First-principles data

Crystal  Symmetry  Theory  Mean atomic volume [A^3/atom]  expt.
HfZr<sub>2</sub>Se<sub>6</sub>  P-31m  DFT-LDA  23.9  -
NbC  Immm  PET-OMat-S (machine-learned potential)  11.4  NbC (Fm-3m): volume = 11.16 Å³/atom (diffraction)
AlBNP  P3m1  DFT (PBE)  11.6  -
Ta2WMo2  Fmmm  DFT (PBEsol)  16.3  -
TaWMo  Cmmm  PET-MAD-S 1.6 (machine-learned potential)  16.5  -
GaAlN<sub>2</sub>  P3m1  DFT (PBE)  11.2  -
CoCu  R-3m  SevenNet-0 (machine-learned potential)  11.4  -
D023-ZrGa3  I4/mmm  PET-OMat-S (machine-learned potential)  17.6  -
CoNi2Si6  P-3m1  DFT (PBE)  13.1  -
SrCu2O3  Cmmm  SevenNet-0 (machine-learned potential)  13.6  -
TiMo<sub>3</sub>Ge<sub>8</sub>  Pm  PET-MAD-S 1.6 (machine-learned potential)  15.8  -
NaSbSSe  R3m  PET-OMat-S (machine-learned potential)  24.9  -